DFT results

| Formula | Space group | Case | measured | Method | Calculated energy band gap [eV] |
|---|---|---|---|---|---|
| Mo | Im-3m | (001) surface, 9.5 Å film | bulk Mo (Im-3m): band gap 0 eV (a metal, no gap) | rSCAN | 0.00 |
| SnSSe | C2/m | - | SnSSe (alloy, P-3m1): band gap 1.59 eV (nanostructure, diffuse reflectance) | HSE06@PBE | 1.39 |
| rutile MgF2 | P42/mnm | (001) surface, 6.2 Å film | bulk MgF2 (P42/mnm): band gap 12.4 eV (reflectance) | PBE0@PBE | 9.14 |
| (0001)-oriented α-quartz SiO2 surface | #154 | 9.2 Å film | bulk SiO2 (quartz, P3121): band gap 9.0 eV (approximate) | HSE06 hybrid DFT | 5.23 |
| (110)-oriented GeSiO4 surface | #109 | 8.7 Å film | - | HSE06@PBE | 4.61 |
| LaRhSi3 | I4mm | (100) surface, 12.7 Å film | bulk LaRhSi3 (tI10 (BaNiSn3 type), I4mm): band gap 0 eV (a metal, no gap) | rVV10 | 0.00 |
| (001)-oriented W2MoSi6 surface | #12 | 8.9 Å film | - | revPBE | 0.00 |
| (001)-oriented TiN surface | - | 12.6 Å film | bulk TiN (rock-salt (B1), Fm-3m): band gap 0 eV (a metal, no gap) | DFT (PBE) | 0.00 |
| CdTe | - | - | band gap 1.5 eV (sphalerite, at Γ) | HSE06@PBE | 1.47 |
| (11-20)-oriented Cs2NaBr3 surface | #164 | 9.5 Å film | - | HSE06@PBE | 4.97 |
| AgHgLi6 | #123 | - | - | DFT-LDA | 0.00 |
| willemite-II Si3N4 | I-43d | - | Si3N4 (amorphous): band gap 5.0 eV (stoichiometric) | HSE06@PBE | 5.49 |